Simulation summary

compound & symmetry & system & method & result & experimental value \\
\hline
TiClI$_{3}$ & #186 & 3 GPa & HSE06+D3 & computed smallest direct gap 2.419 eV & - \\
beta-Ga2O3 & C2/m & - & HSEsol & computed smallest direct gap 4.030 eV & smallest direct gap 4.9 eV (β, ARPES) \\
Cd$_{2}$YAsO$_{6}$ & #146 & - & HSE06 & computed smallest direct gap 3.579 eV & - \\
KLi4NBr2 & R-3m & - & PBE0-1/3 & computed smallest direct gap 3.410 eV; VRH shear modulus G 17.27 GPa; E$_{VRH}$ 43.76 GPa; C11 50.72 GPa; C12 24.13 GPa; C13 16.11 GPa & - \\
AgAuCl$_{6}$ & #148 & - & HSE06 & computed smallest direct gap 1.589 eV & - \\
AlGa$_{3}$Zn$_{2}$O$_{8}$ & #166 & biaxially strained by +3% in the (0001) plane & HSE06 & computed smallest direct gap 4.295 eV & - \\
B$_{3}$N$_{2}$P & #119 & 20 GPa & DD-RSH-CAM & computed smallest direct gap 2.577 eV & - \\
FrCdCl3 & Pm-3m & +1.5% shear strain between [110] and [001] & PBEsol+SOC & computed smallest direct gap 1.826 eV & - \\
zinc-blende AlAs & #216 & (001)-plane biaxial strain: +1.5%, cell clamped out of plane & LDA & computed smallest direct gap 1.690 eV & unstrained AlAs (zincblende, F-43m): smallest direct gap 2.95 eV (300 K) \\
La$_{2}$Se$_{3}$ & #167 & - & LDA (VWN) & computed smallest direct gap 2.249 eV & La2Se3 (I-43d): band gap 2.3 eV \\
SnSi$_{3}$ & #156 & biaxially strained by +1.5% in the (0001) plane & mBJ & computed smallest direct gap 0.484 eV & - \\
baddeleyite-type NbNO & #14 & biaxially strained by +1.5% in the (010) plane & PBEsol & computed smallest direct gap 1.913 eV & NbNO (P21/c): band gap 2.1 eV (film) \\
ScAlN$_{2}$ & #12 & biaxially strained by +3% in the (100) plane & HSE06 & computed smallest direct gap 2.491 eV & - \\
Zn$_{4}$STe$_{3}$ & #25 & - & HISS+SOC & computed smallest direct gap 2.045 eV & - \\
Au$_{3}$RbS$_{2}$ & #164 & cell parameters taken from CsAu$_{3}$S$_{2}$ & B1WC & computed smallest direct gap 3.368 eV & - \\
AlSbO$_{4}$ & #4 & - & PBEsol & computed smallest direct gap 2.947 eV & - \\
tetragonal GeO$_{2}$ & - & +2% strain applied along the [001] axis & AM05 & computed smallest direct gap 1.442 eV & unstrained GeO2 (rutile, P42/mnm): band gap 4.6 eV (single crystal, spectroscopic ellipsometry) \\
InSiO$_{3}$ & #162 & - & r2SCAN0 & computed smallest direct gap 4.542 eV & - \\
trigonal NbLiO$_{3}$ & - & (11-20)-plane biaxial strain: +1%, cell clamped out of plane & GW (G₀W₀@HSE06) & computed smallest direct gap 5.707 eV & unstrained NbLiO3 (R3c): smallest direct gap 3.9 eV (single crystal, 298 K, direct transition) \\
TaNaLi$_{2}$S$_{4}$ & #111 & biaxially strained by +3% in the (001) plane & LDA & computed smallest direct gap 3.226 eV & - \\
CaClI & C2/m & +3% uniaxial strain along [001], other dimensions held & HSE06+D3 & computed smallest direct gap 5.361 eV; strain-induced change in total energy 2.952 meV per atom; uniaxial stress σ (positive in tension) 0.953 GPa & - \\
Cd3S2Se & Immm & at 0.5 GPa & rSCAN & computed smallest direct gap 0.275 eV & - \\
Al$_{2}$CuAuSe$_{4}$ & #82 & +3.38% shear, axes [100] and [001] & HSE06 & computed smallest direct gap 1.753 eV; strain-induced change in total energy 2.527 meV per atom; shear component of the stress tensor 1.052 GPa & - \\
CuMgP & #129 & - & HSE06 & computed smallest direct gap 1.292 eV & - \\
RhAgCs$_{2}$Cl$_{6}$ & #225 & - & PBEsol0 & computed smallest direct gap 3.008 eV & - \\
ThOHF & #166 & - & r2SCAN+D4 & computed smallest direct gap 4.686 eV & - \\
FeVSb & #216 & +1.5% [001] uniaxial strain, lateral dimensions fixed & WC & computed smallest direct gap 0.919 eV & - \\
Be$_{2}$SrAs$_{2}$ & #139 & - & HSE06 & computed smallest direct gap 1.393 eV & - \\
Zn$_{3}$CdO$_{4}$ & #38 & - & HSE06 & computed smallest direct gap 1.934 eV & Zn3CdO4 (alloy, P63mc): band gap 2.46 eV (film, near-band-edge luminescence) \\
In$_{3}$AlP$_{4}$ & #215 & -1% strain applied along the [111] axis & PBE0 & computed smallest direct gap 2.688 eV & In3AlP4 (alloy, P63mc): band gap 2.05 eV (nanostructure, 300 K, cathodoluminescence) \\
Zn$_{2}$HgCdS$_{4}$ & #160 & - & HSE06 & computed smallest direct gap 1.656 eV; hole effective mass (harmonic mean over directions) 0.446 m0 & - \\
ZnHgBeTe$_{3}$ & #44 & - & HSE06 & computed smallest direct gap 1.639 eV & - \\